GGA-PBE predicts that hexagonal TaSiC2 (P63mc, hexagonal) (uniaxially strained by +1.5% along [1-100]) has an a of 3.246 Å, a unit cell dimension c of 11.10 Å, a calculated density of 7.716 g/cm^3, a ⟨dNN⟩ of 1.972 Å, a shortest bond length from Si to its first coordination sphere of 1.942 Å and a longest Si–X distance (X = first-shell neighbor) of 1.959 Å. PBE+D3(BJ) gives tetragonal lead bismuth niobate (at 4 gigapascals) an a of 3.907 Å, a unit cell dimension c of 24.11 Å, a calculated density of 8.620 g/cm^3, a ⟨dNN⟩ of 2.101 Å, a shortest bond length from Pb to its first coordination sphere of 2.762 Å and a longest Pb–X distance (X = first-shell neighbor) of 2.772 Å. When PbBi2Nb2O9 (I4/mmm) at ambient pressure is measured, a = 3.887, c = 25.53 Å (diffraction). GGA-PBEsol predicts that AgIn (P-6m2) (+3% biaxial strain in the (0001) plane) has an a of 3.260 Å, a unit cell dimension c of 4.469 Å, a calculated density of 8.992 g/cm^3, a ⟨dNN⟩ of 2.921 Å, a shortest bond length from In to its first coordination sphere of 2.921 Å and a longest In–X distance (X = first-shell neighbor) of 3.260 Å. GGA-PBEsol predicts that orthorhombic GeSc2SeTe3 (Imm2, orthorhombic) (-2.25% equibiaxial strain in (100)) has an a of 5.732 Å, a unit-cell parameter b of 5.603 Å, a unit cell dimension c of 11.21 Å, a calculated density of 5.758 g/cm^3, a ⟨dNN⟩ of 2.752 Å and a shortest bond length from Sc to its first coordination sphere of 2.661 Å. PBE+D3(BJ) gives hexagonal Mo3ReS8 (P-6m2, hexagonal) an a of 3.145 Å, a unit cell dimension c of 23.98 Å, a calculated density of 5.907 g/cm^3, a ⟨dNN⟩ of 2.398 Å, a shortest bond length from Re to its first coordination sphere of 2.396 Å and a longest Re–X distance (X = first-shell neighbor) of 2.396 Å. GGA-PBEsol predicts that Cr2SeTe (Amm2) (-1.5% biaxial strain in the (100) plane) has an a of 6.150 Å, a unit-cell parameter b of 3.823 Å, a unit cell dimension c of 6.480 Å, a calculated density of 6.770 g/cm^3, a ⟨dNN⟩ of 2.619 Å and a shortest bond length from Cr to its first coordination sphere of 2.577 Å. GGA-PBE gives monoclinic Ce2Cl3Br3 (Pm, monoclinic) (uniaxially strained by -2.4% along [010]) an a of 7.795 Å, a unit-cell parameter b of 4.208 Å, a unit cell dimension c of 8.102 Å, a calculated density of 4.447 g/cm^3, a ⟨dNN⟩ of 2.936 Å and a shortest bond length from Cl to its first coordination sphere of 2.867 Å. GGA-PBE predicts that Ga4AlP5 (R3m) has an a of 3.894 Å, a unit cell dimension c of 47.68 Å, a calculated density of 3.667 g/cm^3 and a ⟨dNN⟩ of 2.383 Å. GGA-PBEsol gives trigonal Ge7Si (P3m1, trigonal) an a of 3.989 Å, a unit cell dimension c of 13.08 Å, a calculated density of 4.941 g/cm^3, a ⟨dNN⟩ of 2.440 Å, a shortest bond length from Ge to its first coordination sphere of 2.425 Å and a longest Ge–X distance (X = first-shell neighbor) of 2.475 Å. PBE+D3(BJ) gives orthorhombic bismuth sulfide (Bi2S3) (Pnma, orthorhombic) (uniaxially strained by -2% along [010]) an a of 11.21 Å, a unit-cell parameter b of 3.897 Å, a unit cell dimension c of 11.02 Å, a calculated density of 7.094 g/cm^3, a ⟨dNN⟩ of 2.686 Å and a shortest bond length from Bi to its first coordination sphere of 2.651 Å. Measurements on Bi2S3 (Pnma) find a = 11.354, b = 3.991, c = 11.188 Å (diffraction, on the paper's own axes). Measurements on unstrained Bi2S3 (Pnma) find a density of 6.7 g/cm³. r²SCAN gives orthorhombic CdZn3S2Te2 (Cmm2, orthorhombic) an a of 8.280 Å, a unit-cell parameter b of 8.372 Å, a unit cell dimension c of 5.833 Å, a calculated density of 5.157 g/cm^3, a ⟨dNN⟩ of 2.470 Å and a shortest bond length from S to its first coordination sphere of 2.382 Å. GGA-PBEsol predicts that Cs2HgCl4 (P21) (+1.6% biaxial strain in the (010) plane) has an a of 7.547 Å, a unit-cell parameter b of 7.287 Å, a unit cell dimension c of 9.874 Å, a calculated density of 3.950 g/cm^3, a ⟨dNN⟩ of 2.775 Å and a shortest bond length from Cs to its first coordination sphere of 3.416 Å. GGA-PBEsol predicts that tetragonal niobium phosphide (NbP) (I41md, tetragonal) (-2% equibiaxial strain in (110)) has an a of 3.301 Å, a unit cell dimension c of 11.06 Å, a calculated density of 6.832 g/cm^3, a ⟨dNN⟩ of 2.470 Å, a shortest bond length from Nb to its first coordination sphere of 2.470 Å and a longest Nb–X distance (X = first-shell neighbor) of 2.533 Å. Experimentally, unstrained NbP (NbAs type, I41md) has a = 3.33, c = 11.38 Å. Experimentally, unstrained NbP (tetragonal, I41md) has a density of 6.5 g/cm³ (298 K). PBE+D3(BJ) predicts that orthorhombic AgBiPCl (Pmn21, orthorhombic) (uniaxially strained by +0.75% along [100]) has an a of 4.098 Å, a unit-cell parameter b of 10.69 Å, a unit cell dimension c of 4.240 Å, a calculated density of 6.854 g/cm^3, a ⟨dNN⟩ of 2.554 Å and a shortest bond length from Bi to its first coordination sphere of 2.720 Å. PBE+D3(BJ) predicts that orthorhombic Sn2S3Se (Pmc21, orthorhombic) (uniaxially strained by +2.4% along [010]) has an a of 3.692 Å, a unit-cell parameter b of 6.568 Å, a unit cell dimension c of 11.72 Å, a calculated density of 4.819 g/cm^3, a ⟨dNN⟩ of 2.609 Å and a shortest bond length from S to its first coordination sphere of 2.586 Å. GGA-PBEsol predicts that PbAl2ZrO6 (Imm2) has an a of 5.367 Å, a unit-cell parameter b of 7.436 Å, a unit cell dimension c of 5.264 Å, a calculated density of 7.090 g/cm^3 and a ⟨dNN⟩ of 1.966 Å. GGA-PBE gives CrAl3O6 (R3) an a of 4.873 Å, a unit cell dimension c of 13.27 Å, a calculated density of 4.179 g/cm^3, a ⟨dNN⟩ of 1.889 Å, a shortest bond length from Cr to its first coordination sphere of 1.977 Å and a longest Cr–X distance (X = first-shell neighbor) of 2.023 Å. DFT-LDA predicts that a two-dimensional structure of Zr2Se3S3 has an a of 3.653 Å, a unit-cell parameter b of 5.192 Å, a ⟨dNN⟩ of 2.405 Å, a thickness between the outermost atoms of 6.199 Å, a shortest bond length from Se to its first coordination sphere of 2.251 Å and a longest Se–X distance (X = first-shell neighbor) of 2.777 Å. GGA-PBEsol gives cubic CaIn (Pm-3m, cubic) an a of 3.797 Å, a calculated density of 4.700 g/cm^3 and a ⟨dNN⟩ of 3.288 Å. As measured, CaIn (Pm-3m) has a = 3.856 Å (CsCl type). PBE+D3(BJ) predicts that trigonal ZrSnSe4 (P3m1, trigonal) (at 1.5 gigapascals) has an a of 3.750 Å, a unit cell dimension c of 11.88 Å, a calculated density of 6.031 g/cm^3, a ⟨dNN⟩ of 2.689 Å and an avg. NN distance at the Zr site (6 neighbors) of 2.681 Å. GGA-PBEsol predicts that orthorhombic Ti3VSi8 (C222, orthorhombic) has an a of 8.120 Å, a unit-cell parameter b of 8.455 Å, a unit cell dimension c of 4.717 Å, a calculated density of 4.299 g/cm^3 and a ⟨dNN⟩ of 2.498 Å. GGA-PBEsol predicts that Sb2MnFeO6 (R3) has an a of 5.524 Å, a unit cell dimension c of 13.64 Å, a calculated density of 6.221 g/cm^3, a ⟨dNN⟩ of 1.957 Å, a shortest bond length from Mn to its first coordination sphere of 1.908 Å and a longest Mn–X distance (X = first-shell neighbor) of 2.011 Å. r2SCAN+D3(BJ) gives β-tetraphosphorus pentasulfide (at 3 gigapascals) an a of 6.109 Å, a unit-cell parameter b of 10.28 Å, a unit cell dimension c of 6.349 Å, a calculated density of 2.626 g/cm^3, a ⟨dNN⟩ of 2.096 Å and a shortest bond length from P to its first coordination sphere of 2.088 Å. Experiment gives P4S5 (β, P21/m) at ambient pressure a density of 2.26 g/cm³ (single crystal, X-ray density, X-ray diffraction). GGA-PBE gives tetragonal Dy3Mn6Si2 (I-42m, tetragonal) an a of 8.966 Å and a unit cell dimension c of 9.055 Å.